First-principles data

HSE06 gives Sr2Zn2GeSn (P-6m2, no. 187) a mean atomic volume of 26.7 Å^3/atom.
r2SCAN+rVV10 predicts that AlNiSr2 (R3m, no. 160) has a mean atomic volume of 32.1 Å^3/atom.
r2SCAN gives AgYSrSe3 (Cmcm, no. 63) a mean atomic volume of 25.8 Å^3/atom.
r2SCAN+SOC predicts that InZnScLu (I4/mmm, no. 139) ((110) biaxial strain, ε = -3%) has a mean atomic volume of 21.0 Å^3/atom.
HSE06 predicts that Ti3GeO8 (Pmmm, no. 47) has a mean atomic volume of 10.1 Å^3/atom.
PBEsol predicts that SiGe (R-3m, no. 166) ((11-20) biaxial strain, ε = +1%) has a mean atomic volume of 21.7 Å^3/atom.
r2SCAN-L predicts that Ag2TiHf (P4mm, no. 99) has a mean atomic volume of 18.3 Å^3/atom.
r2SCAN+D3(BJ) gives MgLa2HfO6 (R-3) a mean atomic volume of 12.9 Å^3/atom.
WC gives AgCuMg2Sb2 (P-4m2, no. 115) a mean atomic volume of 21.6 Å^3/atom.
PBEsol predicts that calcium oxide (P6_3/mmc, no. 194) has a mean atomic volume of 13.5 Å^3/atom. Experiment gives CaO (Fm-3m) a volume of 13.94 Å³/atom (298 K, diffraction).
r2SCAN gives KLiF2 (C2/m) a mean atomic volume of 14.2 Å^3/atom.
PBEsol predicts that GaCu2Ti (P4/mmm, no. 123) has a mean atomic volume of 13.4 Å^3/atom.
PET-OMat-S (machine-learned potential) predicts that Co2WGeSi2 (P4mm, no. 99) has a mean atomic volume of 12.5 Å^3/atom.
PET-OMat-S (machine-learned potential) predicts that B6AsP3Sb2 (P1, no. 1) has a mean atomic volume of 14.1 Å^3/atom.
LDA predicts that dicopper tin trisulfide (Imm2, no. 44) has a mean atomic volume of 19.0 Å^3/atom. Experiment gives Cu2SnS3 (Cc) a volume of 20.11 Å³/atom (diffraction).
HSE06 predicts that MnFeB2 (Amm2) (+1.5% biaxial strain in the (001) plane) has a mean atomic volume of 8.7 Å^3/atom.
HSE06 predicts that BeZnSi2P4 (I-4) has a mean atomic volume of 17.7 Å^3/atom.
HSE06 predicts that PbMnF6 (R-3m) has a mean atomic volume of 13.1 Å^3/atom.
r2SCAN-L gives Ag2Ga2TeSe3 (C2) a mean atomic volume of 26.6 Å^3/atom.
PBEsol predicts that LuScCs2S4 (P-3m1, no. 164) has a mean atomic volume of 25.7 Å^3/atom.
WC predicts that GaTa4Si (I422, no. 97) has a mean atomic volume of 16.3 Å^3/atom.
GAM predicts that L12 Ni3Ti (Pm-3m, no. 221) has a mean atomic volume of 11.8 Å^3/atom. When Ni3Ti (P63/mmc) is measured, the volume is 11.67 Å³/atom (diffraction).
Stillinger-Weber (force field) predicts that Zn3Hg2CdTe6 (P3m1, no. 156) has a mean atomic volume of 30.9 Å^3/atom.
TM gives Ti5Sc (P-62m, no. 189) a mean atomic volume of 18.1 Å^3/atom.